* Os4GdB4 in #86: r2SCAN calculated band gap Eg 0.00 eV
* KCs2P7 in #1: r2SCAN+rVV10 calculated band gap Eg 2.42 eV
* Ba4KSb3O in #140: HSE06 calculated band gap Eg 1.63 eV
* Fe2Mg in #227: PBE calculated band gap Eg 0.00 eV
* HfBaF6 in #148: HSE06 calculated band gap Eg 9.74 eV
* hexagonal perovskite MgCsCl3: HSE06 calculated band gap Eg 6.66 eV; vs expt.: band gap = 8.5 eV
* trigonal Bi2Cs3Cl9: r2SCAN calculated band gap Eg 3.49 eV; vs expt.: Bi2Cs3Cl9 (Pnma): optical gap = 3.28 eV (the energy of the exciton peak, at room temperature, by spectroscopic ellipsometry, on a single crystal)
* BeNaN in #62: r2SCAN+rVV10 calculated band gap Eg 2.10 eV
* Cs2Se in #123: HSE06 calculated band gap Eg 1.42 eV
* K2TiTeO6 in P4mm: HSE06 calculated band gap Eg 2.61 eV
* MnLaON in #166: r2SCAN calculated band gap Eg 1.40 eV
* Ti2ScMgO6 in #146: r2SCAN+rVV10 calculated band gap Eg 0.00 eV
* BeZn2MgTe4 in #7: HSE06 calculated band gap Eg 2.83 eV
* TcTaO4Cl4 in #35: r2SCAN+rVV10 calculated band gap Eg 1.37 eV
* Al2PdS4 in #136: HSE06 calculated band gap Eg 2.82 eV
* chalcopyrite BeGeAs2: HSE06 calculated band gap Eg 1.30 eV